Formula	Symmetry	System	Functional	Remark	Atomic volume [Å^3/atom]	measured
Hf3B4	Immm	-	DFT-r2SCAN	-	12	-
trigonal LaErLi₂Si₂	P3̄m1, no. 164	-	DFT-PBEsol	-	21	-
Mg4RhPd2Ag	R-3m	-1.5% biaxial strain in the (11-20) plane	DFT-PBEsol	-	15	-
orthorhombic CaSc₂O₄	Pnma, no. 62	at 20 GPa	DFT-PBEsol	-	10	CaSc2O4 (Pnma) at ambient pressure: volume = 12.20 Å³/atom (diffraction)
rhombohedral ordered Mg₀.₂₅Hg₀.₇₅S	R3m, no. 160	+1.5% equibiaxial strain in (112̄0)	DFT (LDA)	-	24	-
YPdP	P-6m2	-	LAK	-	19	-
epsilon-Ag₃Sn	Pmmn, no. 59	-2% equibiaxial strain in (100)	DFT-r2SCAN	-	19	unstrained Ag3Sn (Pmmn): volume = 18.49 Å³/atom (diffraction)
Hf4N	Cmce	at 2.5 GPa	DFT-r2SCAN	-	18	-
orthorhombic Cu₂GeSe₃	Fdd2, no. 43	at 2 GPa	PET-OMat-S (machine-learned potential)	-	22	Cu2GeSe3 (Cc) at ambient pressure: volume = 21.48 Å³/atom (293 K, diffraction)
Cs2SiH6	Fm-3m	-1% uniaxial strain along [001]	DFT (LDA)	-	15	-
hexagonal V₄PbC₂As	P6̄m2, no. 187	-	DFT-r2SCAN	-	13	-
tetragonal Y₂Mn₃OsSi₄	P4̄m2, no. 115	-	DFT-PBEsol	-	16	-
monoclinic AuCl₃	P2₁/c, no. 14	-1% strain applied along the [100] axis	r²SCAN+D3(BJ)	-	26	unstrained AuCl3 (P21/c): volume = 26.81 Å³/atom (diffraction)
monoclinic VSnS₂Se₂	C2/m, no. 12	-	rev-vdW-DF2	-	22	-
monoclinic Cu₂CdSnSe₃Te	Cm, no. 8	-	DFT-r2SCAN	-	26	-
trigonal Nb₃Si₅C₈	P3m1, no. 156	-	PET-OMAD-S (machine-learned potential)	-	12	-
rhombohedral MgGeO₃	R32, no. 155	-	DFT-PBEsol	-	10	MgGeO3 (C2/c): volume = 10.88 Å³/atom (293 K, diffraction)
hexagonal Ti₄GaSn	P6̄m2, no. 187	+1% equibiaxial strain in (0001)	DFT-r2SCAN	-	17	-
Se	C2/m	at 8 GPa	HSE06+D3(BJ)	-	20	Se (P21/c) at ambient pressure: volume = 28.47 Å³/atom (173 K, diffraction)
trigonal K₂AlF₆	P3̄m1, no. 164	at 15 GPa	DFT-r2SCAN	-	11	-
hexagonal CaGd₂Zn₆	P6/mmm, no. 191	-	MACE-MPA-0 (machine-learned potential)	-	21	-
tetragonal AuZn₂Ag	P4/mmm, no. 123	-	DFT-PBEsol	-	15	AuZn2Ag (Fm-3m): volume = 15.60 Å³/atom (diffraction)
Co3GaAl2	I4/mmm	I4/mmm order with 56% unlike pairs	SevenNet-0 (machine-learned potential)	-	12	-
cubic Ti₆Ga₂O	Fm3̄m, no. 225	-	DFT-r2SCAN	-	15	-
hexagonal YRu₃AlSn	P6₃/mmc, no. 194	+2.4% equibiaxial strain in (0001)	r²SCAN+D3(BJ)-ATM	-	19	-
tetragonal Pd₆NiBi	P4/mmm, no. 123	-1% strain applied along the [001] axis	DFT-r2SCAN	doubtful	16	-
monoclinic Cu₂CdGeSeS₃	Cm, no. 8	Cm-type order, 50% pairs of dissimilar atoms	DFT-r2SCAN	-	21	-
monoclinic Cs₃RbSn₄Bi₄	Cm, no. 8	-3% strain applied along the [001] axis	DFT-PBEsol	-	41	-
cubic Si₃As₄	P4̄3m, no. 215	-	WC	-	21	-
LiNbO3-type MgTiO3	R3c	+0.75% uniaxial strain along [1-100]	SevenNet-0 (machine-learned potential)	-	11	unstrained MgTiO3 (R-3): volume = 10.25 Å³/atom (diffraction)
monoclinic ordered PbS₀.₆₂₅Se₀.₃₇₅	C2/m, no. 12	C2/m-type order, 38% pairs of dissimilar atoms	PET-OMat-S (machine-learned potential)	-	28	-
ZrIr6Al	P4/mmm	-	r²SCAN+SOC	-	15	-